gallium phosphide (GaP) (+2.4% biaxial strain in the (001) plane, other dimensions held) was studied in DFT-PBEsol, where its mean nearest-neighbour (NN) spacing equals 2.393 Å, its shortest Ga nearest-neighbour distance equals 2.393 Å and its maximum first-shell Ga–neighbour separation r_max equals 2.393 Å.
dhcp La (P63/mmc) was studied in DFT-PBEsol, where its density of states within about 0.2 eV of the Fermi energy equals 1.528 states/eV per atom, its ⟨vF⟩ equals 2.993 10⁵ m/s, its G_VRH equals 19.39 GPa, its Young's modulus (Voigt–Reuss–Hill average) equals 46.85 GPa, its C11 equals 55.16 GPa and its C12 equals 16.57 GPa. In the lab, La (P63/mmc) shows a shear modulus of 14.9 GPa (dhcp) and a Young's modulus of 38.4 GPa (hexagonal, 298 K).
B1 hafnium carbide (+3% uniaxial strain along [001]) was studied in DFT-PBEsol, where its electrical resistivity at 300 K equals 15 μΩ·cm. In the lab, unstrained HfC (rock salt, Fm-3m) shows a resistivity of 45 μΩ cm.
Within PET-OMAD-S (machine-learned potential), rock-salt zirconium nitride (at 5 GPa) is found to have a volume of 12 Å³/atom. Experiment gives ZrN (Fm-3m) at ambient pressure a volume of 11.99 Å³/atom (diffraction).
Within DFT-PBEsol, tetragonal ScGa2AlN4 (P-42m, tetragonal) is found to have a volume of 12 Å³/atom.
Within DFT-PBE, A15 Nb3Ga is found to have a volume of 17 Å³/atom. When Nb3Ga (Pm-3n) is measured, the volume is 17.21 Å³/atom (diffraction).
Within PET-MAD-S 1.6 (machine-learned potential), hexagonal InPd2Sb (P-6m2, hexagonal) (remark: without LO-TO splitting) is found to have a highest optical phonon frequency at Γ of 200 cm^-1.
Within DFT-PBEsol, hexagonal close-packed zinc is found to have a volume of 14 Å³/atom. In the lab, it shows a volume of 15.21 Å³/atom (diffraction).
AlB2-type yttrium diboride (P6/mmm, hexagonal) (+1.5% biaxial strain in the (10-10) plane, other dimensions held) was studied in PET-MAD-S 1.6 (machine-learned potential), where its min. optical phonon freq. at Γ (imag. as negative) equals 308.9 cm^-1.
Within DFT-PBEsol, trigonal ordered Sn0.25Si0.75 (P3m1, trigonal) (on the lattice of GeSi3) (remark: doubtful) is found to have a density of states within about 0.2 eV of the Fermi energy of 0.123 states/eV per atom.
Within DFT-PBEsol, Be2C (Fm-3m) (+1.6% biaxial strain in the (001) plane, other dimensions held) is found to have a mean nearest-neighbour (NN) spacing of 1.886 Å, a shortest C nearest-neighbour distance of 1.886 Å and a maximum first-shell C–neighbour separation r_max of 1.886 Å.
L12 zirconium trialuminide was studied in DFT-PBE, where its density of states within about 0.2 eV of the Fermi energy equals 0.451 states/eV per atom, its ⟨vF⟩ equals 7.377 10⁵ m/s, its G_VRH equals 65.58 GPa, its Young's modulus (Voigt–Reuss–Hill average) equals 162.4 GPa, its C11 equals 178.1 GPa and its C12 equals 65.85 GPa. Experimentally, ZrAl3 (I4/mmm) has a Young's modulus of 200 GPa (295 K, Berkovich nanoindentation).
MgAlSi (P4/nmm) was studied in DFT (r2SCAN), where its volume equals 18 Å³/atom.
AgTi3 (I4/mmm) was studied in AM05, where its volume equals 16 Å³/atom. Measurements on AgTi3 (P4/mmm) find a volume of 17.31 Å³/atom (diffraction).
cubic Sc3AgN (Pm-3m, cubic) was studied in DFT (r2SCAN), where its isotropically averaged Drude plasma energy equals 2.257 eV, its direction-averaged resistivity scaling figure of merit (ρ0λ) equals 10.29 10⁻¹⁶ Ω m², its Poisson's ratio from the Hill-averaged bulk and shear moduli equals 0.397, its longitudinal wave speed cL in a polycrystal equals 5.436 km s⁻¹, its S-wave velocity of the polycrystalline material equals 2.251 km s⁻¹ and its Debye temperature ΘD from the average sound velocity equals 293.4 K.
α-aluminum hydride (at 4.5 GPa) was studied in DFT-PBEsol, where its C33 equals 150.9 GPa, its C44 equals 68.54 GPa, its Poisson's ratio from the Hill-averaged bulk and shear moduli equals 0.136, its longitudinal wave speed cL in a polycrystal equals 8.895 km s⁻¹, its S-wave velocity of the polycrystalline material equals 5.774 km s⁻¹ and its Debye temperature ΘD from the average sound velocity equals 973.2 K.
rhombohedral ordered Ga0.5Al0.5Sb (R-3m, rhombohedral) was studied in DFT (LDA) (remark: without LO-TO splitting), where its highest optical phonon frequency at Γ equals 208 cm^-1.
Within vdW-DF-cx, calcite-type lutetium borate is found to have a hole conductivity effective mass (directional harmonic mean) of 1.248 m0.
Within DFT-PBEsol, cubic MgLa (Pm-3m, cubic) (on the lattice of MgY) is found to have a mean nearest-neighbour (NN) spacing of 3.255 Å and an avg. NN distance at the La site (8 neighbors) of 3.255 Å.
NiAs-type cobalt arsenide was studied in MACE-MPA-0 (machine-learned potential), where its enthalpy of formation equals -0.3 eV/atom. In the lab, CoAs (Pnma) shows a formation enthalpy of -40.6 kJ/mol (298.15 K).
antifluorite rubidium sulfide (Fm-3m, cubic) (+0.75% uniaxial strain along [001]) was studied in PW91, where its energy relative to the unstrained structure equals 0.223 meV/atom and its uniaxial stress (tension positive) equals 0.235 GPa.
Within DFT-PBEsol, cubic beryllium telluride (BeTe) (F-43m, cubic) (-1% uniaxial strain along [111]) is found to have a Poisson's ratio from the Hill-averaged bulk and shear moduli of 0.228, a longitudinal wave speed cL in a polycrystal of 4.778 km s⁻¹, a S-wave velocity of the polycrystalline material of 2.836 km s⁻¹ and a Debye temperature ΘD from the average sound velocity of 334.2 K.
rock-salt ScAs (Fm-3m) (at 15 GPa) was studied in DFT-PBE, where its density of states within about 0.2 eV of the Fermi energy equals 0.133 states/eV per atom.
orthorhombic B2NP (Amm2, orthorhombic) was studied in PBE+D3(BJ) (remark: without LO-TO splitting), where its highest optical phonon frequency at Γ equals 1388 cm^-1.
tetragonal CaNi2Si2 (I4/mmm, tetragonal) was studied in DFT-PBEsol, where its ρ0 × λ (∥ c) equals 10.99 10⁻¹⁶ Ω m².
tetragonal MoSiC2 (P-4m2, tetragonal) was studied in PET-OMAD-S (machine-learned potential), where its enthalpy of formation equals 0.2 eV/atom.
Within PET-OMAD-S (machine-learned potential), half-Heusler TiCoSb (F-43m) is found to have a longitudinal wave speed cL in a polycrystal of 5.658 km s⁻¹, a S-wave velocity of the polycrystalline material of 3.053 km s⁻¹ and a Debye temperature ΘD from the average sound velocity of 399.2 K. When it is measured, the longitudinal speed of sound is 5.699 km/s, the transverse speed of sound is 3.237 km/s and the Debye temperature is 417 K (half-Heusler, from elastic constants, sound velocity measurement).
Within DFT-PBEsol, rhombohedral GeSnSSe (R3m, rhombohedral) is found to have a C44 of 40.37 GPa, a Poisson's ratio from the Hill-averaged bulk and shear moduli of 0.244, a longitudinal wave speed cL in a polycrystal of 4.035 km s⁻¹, a S-wave velocity of the polycrystalline material of 2.349 km s⁻¹ and a Debye temperature ΘD from the average sound velocity of 273.6 K.
Within GLLB-SC, calcite-type aluminum orthoborate is found to have a hole conductivity effective mass (directional harmonic mean) of 1.451 m0.
trigonal TaNbC (P3m1, trigonal) (1 + 1 superlattice) was studied in DFT-PBEsol, where its free-carrier plasma energy in the c direction equals 3.170 eV, its direction-averaged resistivity scaling figure of merit (ρ0λ) equals 26.16 10⁻¹⁶ Ω m², its resistivity–mean free path product in the basal plane equals 27.00 10⁻¹⁶ Ω m², its ρ0 × λ (∥ c) equals 24.64 10⁻¹⁶ Ω m², its Poisson's ratio from the Hill-averaged bulk and shear moduli equals 0.288 and its longitudinal wave speed cL in a polycrystal equals 6.041 km s⁻¹.
Within DFT-PBE, tetragonal ScIrSi3 (I4mm, tetragonal) is found to have a volume of 17 Å³/atom.
RhCu (P3m1) was studied in DFT-PBEsol, where its density of states within about 0.2 eV of the Fermi energy equals 1.044 states/eV per atom, its ⟨vF⟩ equals 3.406 10⁵ m/s, its isotropically averaged Drude plasma energy equals 5.765 eV, its in-plane Drude plasma frequency equals 6.082 eV, its free-carrier plasma energy in the c direction equals 5.072 eV and its direction-averaged resistivity scaling figure of merit (ρ0λ) equals 7.159 10⁻¹⁶ Ω m².